compound & symmetry & method & remark & result & measured \\
\hline
orthorhombic CdTi₂O₅ & Cmcm, #63 & HSE & - & theoretical direct band gap 4.35 eV & - \\
tetragonal CuMgInTe₃ & I-42d, #122 & HSE & - & theoretical direct band gap 1.45 eV; theoretical band gap including spin-orbit coupling 1.22 eV & - \\
monoclinic lanthanum disilicate (La₂Si₂O₇) & C2/m, #12 & HSE & - & theoretical direct band gap 6.34 eV & - \\
cubic platinum diarsenide (PtAs₂) & Pa-3, #205 & r²SCANh & - & theoretical direct band gap 1.56 eV; D_calc 10.68 g/cm^3; formation energy ΔE_cp relative to the most competing phases -357 meV/atom & density = 10.6 g/cm³ (sperrylite, natural mineral) \\
BiInSe3 & R3m & HSE & - & theoretical direct band gap 1.09 eV; theoretical band gap including spin-orbit coupling 0.50 eV & BiInSe3 (alloy, R-3m): band gap = 0.85 eV (film, optical) \\
monoclinic ScS₂ & C2/m, #12 & HSE & - & theoretical direct band gap 2.66 eV & - \\
triclinic In₃TaO₇ & P-1, #2 & HSE & - & theoretical direct band gap 3.23 eV; D_calc 7.80 g/cm^3; formation energy ΔE_cp relative to the most competing phases 106 meV/atom & - \\
Sm2Ge2O7 & C2/m & HSE & 4f levels left out & theoretical direct band gap 5.73 eV & - \\
monoclinic Sr₄CaO₅ & C2/m, #12 & HSE & - & theoretical direct band gap 5.00 eV & - \\
triclinic silver(I) tungstate (Ag₂WO₄) & P-1, #2 & HSE & - & theoretical direct band gap 3.07 eV; theoretical band gap including spin-orbit coupling 2.97 eV & Ag2WO4 (Fd-3m): band gap = 3.21 eV (powder, diffuse reflectance); Ag2WO4 (β): optical gap = 2.93 eV (powder, UV-vis diffuse reflectance) \\
orthorhombic NaTaO3 & Pnma & HSE & - & theoretical direct band gap 4.17 eV; D_calc 7.12 g/cm^3; formation energy ΔE_cp relative to the most competing phases -51 meV/atom & band gap = 4.0 eV (perovskite, powder, solid-state synthesis at 850 °C), density = 7.119 g/cm³ (perovskite type, X-ray cell volume) \\
monoclinic Ca₂Ge₃O₈ & C2/m, #12 & HSE & - & theoretical direct band gap 5.38 eV; theoretical band gap including spin-orbit coupling 5.06 eV & - \\
tetragonal TlAg₂GaTe₄ & I-4, #82 & HSE06+D3 & - & theoretical direct band gap 0.75 eV; D_calc 6.66 g/cm^3; formation energy ΔE_cp relative to the most competing phases 66 meV/atom & - \\
orthorhombic Gd₃Si₂O₈Br & Ima2, #46 & HSE & - & theoretical direct band gap 5.66 eV; theoretical band gap including spin-orbit coupling 5.46 eV & - \\
tetragonal LiSrN & P4₂/mmc, #131 & r²SCAN+rVV10 & - & theoretical direct band gap 1.20 eV & - \\
Gd2S3-type Y2O3 & Pnma & HSE & - & theoretical direct band gap 4.27 eV; theoretical band gap including spin-orbit coupling 4.26 eV & Y2O3 (cubic bixbyite, Ia-3): optical gap = 5.71 eV (powder, diffuse reflectance); Y2O3 (cubic, Ia-3): band gap = 5.6 eV \\
Mg3Hg2Se5 & C2 & HSE & - & theoretical direct band gap 1.99 eV & - \\
monoclinic LaMoO₄ & C2/c, #15 & r²SCAN+U & - & theoretical direct band gap 1.14 eV & - \\
KBiMgCl6 & P-31c & HSE & - & theoretical direct band gap 5.13 eV & - \\
monoclinic Sr₂V₃O₉ & Cc, #9 & r²SCAN+U & - & theoretical direct band gap 1.59 eV; theoretical band gap including spin-orbit coupling 1.58 eV & - \\
BaMgP2O7 & P21/c & HSE & - & theoretical direct band gap 7.29 eV; theoretical band gap including spin-orbit coupling 7.29 eV & - \\
rhombohedral La₆MoO₁₂ & R-3, #148 & HSE & - & theoretical direct band gap 3.75 eV; theoretical band gap including spin-orbit coupling 3.70 eV & - \\
rhombohedral SnP₂Se₃S₃ & R3, #146 & HSE06+D3 & - & theoretical direct band gap 1.75 eV; theoretical band gap including spin-orbit coupling 1.57 eV; D_calc 4.11 g/cm^3; formation energy ΔE_cp relative to the most competing phases 10 meV/atom & - \\
tetragonal lithium tellurate (Li₂TeO₄) & P4₁22, #91 & HSE & - & theoretical direct band gap 4.58 eV; D_calc 4.50 g/cm^3; formation energy ΔE_cp relative to the most competing phases -63 meV/atom & density = 4.48 g/cm³ (tetragonal, distorted inverse spinel, measured density) \\
ilmenite-type TlSbO₃ & - & HSE & - & theoretical direct band gap 3.51 eV & - \\
orthorhombic Sr₂CaPd₃O₆ & Fmmm, #69 & HSE & - & theoretical direct band gap 2.96 eV & - \\
orthorhombic LaNdSe₃ & Pnma, #62 & HSE & 4f levels left out & theoretical direct band gap 1.20 eV & - \\
aluminum nitride (AlN) & - & HSE & - & theoretical direct band gap 5.65 eV & band gap = 6.2 eV (wurtzite, 300 K, direct) \\
AgHgGaS3 & Cm & r²SCAN & - & theoretical direct band gap 0.44 eV & - \\
tetragonal AgIn₃P₂Se₂ & P-4m2, #115 & HSE & - & theoretical direct band gap 0.94 eV & - \\
AgMg2GaSe4 & Pmn21 & HSE & - & theoretical direct band gap 2.55 eV; theoretical band gap including spin-orbit coupling 2.46 eV; D_calc 4.35 g/cm^3; formation energy ΔE_cp relative to the most competing phases 3 meV/atom & - \\
rhombohedral Mg₃InGaO₆ & R3m, #160 & HSE & - & theoretical direct band gap 3.89 eV; theoretical band gap including spin-orbit coupling 3.79 eV & - \\